DFT results

1. wurtzite copper(I) chloride in P63mc, no. 186: DFT-PBE elastic stiffness coefficient c33 79.18 GPa, elastic stiffness coefficient c44 9.41 GPa, ν (Hill average) 0.398, polycrystalline P-wave velocity 3.899 km/s, aggregate shear-wave velocity VS 1.604 km/s, Debye temperature from elastic constants 199.2 K; vs expt.: CuCl (sphalerite, F-43m): Debye temperature = 240 K (300 K); CuCl (zincblende, F-43m): Poisson's ratio = 0.396 (Hill average from single-crystal stiffnesses, ultrasonic pulse), longitudinal speed of sound = 3.512 km/s (Hill average from single-crystal stiffnesses, ultrasonic pulse), transverse speed of sound = 1.456 km/s (Hill average from single-crystal stiffnesses, ultrasonic pulse)
2. wurtzite AlP in P63mc: BLYP elastic stiffness coefficient c33 164.9 GPa, elastic stiffness coefficient c44 40.84 GPa, ν (Hill average) 0.233, estimated Vickers hardness (empirical correlation) 7.372 GPa, polycrystalline P-wave velocity 7.922 km/s, aggregate shear-wave velocity VS 4.675 km/s; vs expt.: AlP (zincblende, F-43m): Knoop hardness = 500 kgf/mm²
3. zirconium diboride in P6/mmm, no. 191, in the TaB2 lattice: DFT-PBE elastic stiffness coefficient c33 644.8 GPa, elastic stiffness coefficient c44 367.1 GPa, ν (Hill average) 0.177, polycrystalline P-wave velocity 10.72 km/s, aggregate shear-wave velocity VS 6.720 km/s, Debye temperature from elastic constants 1054 K; vs expt.: unstrained ZrB2 (P6/mmm): C33 = 436.1 GPa (single crystal, 300 K), Poisson's ratio = 0.144 (298 K), Debye temperature = 585 K; unstrained ZrB2 (hexagonal, P6/mmm): C44 = 248 GPa
4. TiNbSr2O6 in P4/mmm, no. 123: DFT-PBEsol elastic stiffness coefficient c33 361.4 GPa, elastic stiffness coefficient c44 86.62 GPa
5. wurtzite cadmium telluride in P63mc, no. 186: DFT-PBE elastic stiffness coefficient c33 63.28 GPa, elastic stiffness coefficient c44 11.34 GPa, ν (Hill average) 0.332, polycrystalline P-wave velocity 3.102 km/s, aggregate shear-wave velocity VS 1.555 km/s, Debye temperature from elastic constants 157.3 K; vs expt.: CdTe (F-43m): Debye temperature = 162.7 K (single crystal, from elastic constants); CdTe (zincblende, F-43m): Poisson's ratio = 0.41, longitudinal speed of sound = 3.4 km/s (300 K), transverse speed of sound = 1.7 km/s (300 K)
6. WSnS2Se2 in P3m1, no. 156: r2SCAN+rVV10 elastic stiffness coefficient c33 37.77 GPa, elastic stiffness coefficient c44 11.75 GPa, ν (Hill average) 0.237
7. selenium in P3121, no. 152: PBE+D3(BJ) elastic stiffness coefficient c33 98.57 GPa, elastic stiffness coefficient c44 37.19 GPa, ν (Hill average) 0.220; vs expt.: C33 = 76.1 GPa (trigonal, single crystal, 298 K), C44 = 18.3 GPa (at room temperature, on a single crystal), Poisson's ratio = 0.27
8. MoZrSe4 in P-6m2, no. 187: GFN1-xTB (tight binding) (remark: doubtful: it relaxed to a cell whose proportions differ from the given one's by over 8%) elastic stiffness coefficient c33 67.16 GPa, elastic stiffness coefficient c44 4.04 GPa, ν (Hill average) 0.344
9. 4H-Cu in P63/mmc: DFT-PBEsol elastic stiffness coefficient c33 285.7 GPa, elastic stiffness coefficient c44 46.07 GPa
10. bismuth oxyselenide in I4/mmm, no. 139: DFT (LDA) elastic stiffness coefficient c33 134.1 GPa, elastic stiffness coefficient c44 18.31 GPa
11. AlY3O6 in R3, no. 146: DFT-PBEsol elastic stiffness coefficient c33 179.2 GPa, elastic stiffness coefficient c44 74.40 GPa, ν (Hill average) 0.301, polycrystalline P-wave velocity 6.902 km/s, aggregate shear-wave velocity VS 3.685 km/s, Debye temperature from elastic constants 528.5 K
12. Al3GaH12 in R-3m: DFT (LDA) elastic stiffness coefficient c33 88.19 GPa, elastic stiffness coefficient c44 29.74 GPa, ν (Hill average) 0.143, polycrystalline P-wave velocity 7.215 km/s, aggregate shear-wave velocity VS 4.655 km/s, Debye temperature from elastic constants 679.3 K
13. PbCsClBr2 in P4/mmm, no. 123: DFT-PBE elastic stiffness coefficient c33 47.31 GPa, elastic stiffness coefficient c44 4.88 GPa
14. TiHfC2 in P4/mmm, no. 123: optB88-vdW elastic stiffness coefficient c33 510.1 GPa, elastic stiffness coefficient c44 168.6 GPa, ν (Hill average) 0.199, polycrystalline P-wave velocity 7.264 km/s, aggregate shear-wave velocity VS 4.451 km/s, Debye temperature from elastic constants 649.0 K
15. tungsten triselenide in P6/mmm, no. 191: DFT-r2SCAN elastic stiffness coefficient c33 158.6 GPa, elastic stiffness coefficient c44 16.04 GPa, ν (Hill average) 0.278, polycrystalline P-wave velocity 4.447 km/s, aggregate shear-wave velocity VS 2.464 km/s, Debye temperature from elastic constants 257.0 K
16. PbSiGe2 in P-4m2, no. 115, in the SnSiGe2 lattice: DFT-PBEsol elastic stiffness coefficient c33 95.18 GPa, elastic stiffness coefficient c44 32.95 GPa, ν (Hill average) 0.319, polycrystalline P-wave velocity 4.101 km/s, aggregate shear-wave velocity VS 2.116 km/s, Debye temperature from elastic constants 242.4 K